DFT-r2SCAN run on HfBaN2 [P4/nmm, no. 129] finished: volume = 17.8 Å³ per atom
DFT (LDA) run on Cs2InGaH4 [Amm2] finished: volume = 22.1 Å³ per atom
LAK run on CuLaMg2 [F-43m, no. 216] finished: volume = 23.9 Å³ per atom
SCAN+rVV10 run on NaBO2 [I-42d, no. 122] finished: volume = 8.3 Å³ per atom [lab value: NaBO2 (R-3c): volume 11.08 Å³/atom (diffraction)]
DFT-r2SCAN run on NaHTe [C2, no. 5] (remark: doubtful) finished: volume = 31.4 Å³ per atom
DFT-PBEsol run on CaTa2O6 [P-31m] finished: volume = 13.2 Å³ per atom [lab value: CaTa2O6 (Pnma): volume 12.41 Å³/atom (diffraction)]
sX-LDA run on Al2Pt2Ir [P-3m1, no. 164] finished: volume = 14.4 Å³ per atom
DFT-r2SCAN run on SnPb3S8 [P422] finished: volume = 23.5 Å³ per atom
r2SCAN-L run on V2SiSb3 [P-4m2, no. 115] finished: volume = 18.7 Å³ per atom
DFT-PBEsol run on OsTlCl6 [R-3m] finished: volume = 25.9 Å³ per atom
Tersoff (force field) run on GeSi2 [P-3m1], +1.5% biaxial strain in the (0001) plane finished: volume = 21.3 Å³ per atom
DFT (LDA) run on AlVO4 [F-43m], -1% biaxial strain in the (001) plane finished: volume = 20.5 Å³ per atom